- ZnO2 [Pa-3], -3% uniaxial strain along [111]: r²SCAN energy relative to the unstrained cell 5.062 meV/atom, uniaxial stress, positive in tension -5.421 GPa
- ordered LiGa1.5Al0.5In [Immm]: SevenNet-l3i5 (machine-learned potential) lowest optical phonon at the zone centre (negative if imaginary) -31.81 cm⁻¹
- HgCaAs [C2/m]: OFR2 (remark: doubtful: the gap is so narrow that the bands may be inverted) hole mass (harmonic mean over directions) 0.339 m_e
- NiB2O4 [C2/c], ↑↑↓↓ spin order: r²SCAN largest spin moment on one atom 1.693 μB, energy relative to the parallel start 0.328 meV per Ni atom
- Sn3VN [C2/m]: r²SCAN (remark: doubtful: the cells may differ in a second way, such as a distortion that only some of them made, so their differences needn't come from the stated change) formation energy 0.02 eV per atom
- TaHfSi3C5 [Cm]: SevenNet-l3i5 (machine-learned potential) shear modulus (Hill average) 60.17 GPa, Young's modulus (Hill average) 161.3 GPa, Poisson's ratio (Hill average) 0.340, longitudinal speed of sound in a polycrystal 6.016 km/s, transverse speed of sound in a polycrystal 2.960 km/s, elastic Debye temperature 430.1 K
- double perovskite NbScBa2O6 [Fm-3m]: GGA-PBEsol volume 13.7 Å³ per atom
- Al5Mn2Mg [I4/mmm]: GGA-PBEsol volume 15.0 Å³ per atom
- AgAu4PbSn2 [Pmm2]: SG4 volume 20.7 Å³ per atom
- Au4Ni [I4/mmm]: r²SCAN computed band gap 0.00 eV
- scheelite NbYO4, pressure: 6 GPa: GLLB-SC computed band gap 6.50 eV; vs measured: NbYO4 (monoclinic fergusonite, C2/c) at ambient pressure: band gap 4.56 eV (powder, 300 K, diffuse reflectance)
- AuAl [P21/m], +1.5% uniaxial strain along [001]: HISS density of states within about 0.2 eV of the Fermi level 0.181 states/eV per atom
- AgLi2Sr [Cmcm]: r²SCAN volume 26.4 Å³ per atom
- Ag2Ca [Imma], -2% (001) biaxial strain: r²SCAN energy relative to the unstrained cell 3.818 meV/atom, mean in-plane stress, positive in tension -1.255 GPa
- Sc6O [P-31m], -2.4% (0001) biaxial strain: r²SCAN strain normal to the (0001) plane 1.296 %
- AlGa2N2P [Imm2], +1% (010) biaxial strain: B1WC computed band gap 1.13 eV